Simulation summary

compound, space group, functional, remark, result, expt.
rhombohedral SbI₃, -, DFT (LDA), -, lattice constant a 7.283 Å; lattice constant c 19.881 Å, a = 7.48 Å (BiI3 type)
jadarite (NaLiHSiB₃O₈), -, DFT-PBEsol, -, elastic constant C33 124 GPa; elastic constant C44 34.1 GPa; elastic constant C66 29.3 GPa, -
fluorite CdF2, Fm-3m, r2SCAN0, "of the electrons alone, at long wavelengths", refractive index 1.56; birefringence 0.000, "refractive index = 1.56 (C1 (fluorite), at 589 nm)"
calcite-type GaBO₃, -, vdW-DF3-opt2, -, formation energy -2.29 eV/atom, -
USi2, I41/amd, HSEsol, -, lattice constant a 3.895 Å; lattice constant c 14.537 Å, a = 3.98 Å (X-ray diffraction)
XA-type Fe₂CoSi, -, r2SCAN+D4, -, spin moment of Fe 2.80 μB; spin moment of Co 1.18 μB, -
lacunar spinel GaV₄Se₈, "F-43m, cubic", rev-vdW-DF2, -, formation energy -0.75 eV/atom, -
Cs₂AgBiCl₆ double perovskite, -, AM05, -, bulk modulus 25 GPa, -